First-principles data

formula, symmetry, system, method, remark, result, experimental value
Cd2 Li2 N1 P1, "R3m, rhombohedral", shear strain of +4.5% between the [0001] and [11-20] directions, MACE-MPA-0 (machine-learned potential), -, energy relative to the unstrained cell 3.085 meV/atom; shear stress 1.377 GPa, -
Ni1 Ru1 Si4, "R-3m, rhombohedral", pressure: 2 GPa, PBEsol, -, lattice constant a 3.848 Å; lattice constant c 19.38 Å; density 5.456 g/cm³; mean distance to the nearest neighbour 2.345 Å; shortest distance from Ni to its first shell of neighbours 2.318 Å; longest distance from Ni to its first shell of neighbours 2.357 Å, -
cubic perovskite CsPbI3, -, -, GW (G0W0@PBE), -, calculated band gap 2.16 eV, -
Ge1 Hf2 N8 Si2 Zr1, "C2, monoclinic", "ε = +2% along [010], all other strain components zero", HSE06@PBE, -, calculated smallest direct gap 3.091 eV, -
ScInGaN3, P3m1, -, revPBE, doubtful, hole mass (harmonic mean over directions) 0.687 m_e, -
Mo2 S3 Se1, -, "ultrathin sheet, uniaxially strained by -1.2% along a shortest lattice vector", PBE, -, "hole mass (harmonic mean over directions) 0.616 m_e; energy relative to the unstrained cell 1.805 meV/atom; uniaxial stress, positive in tension -1.496 N/m", -
As3 Ga3 In2 P2, "Imm2, orthorhombic", pressure: 2 GPa, PBEsol, -, electron effective mass 0.04 m_e, -
La1 Ru3 Si2, "P6/mmm, hexagonal", ε_biax = -1% in the (10-10) plane, PBEsol, -, lattice constant c 3.538 Å; density 8.536 g/cm³; mean distance to the nearest neighbour 2.538 Å; shortest distance from La to its first shell of neighbours 3.231 Å; longest distance from La to its first shell of neighbours 3.538 Å; strain normal to the (10-10) plane 0.973 %, "unstrained La1 Ru3 Si2 (P6/mmm): a = 5.676, c = 3.558 Å (powder XRD at room temperature)"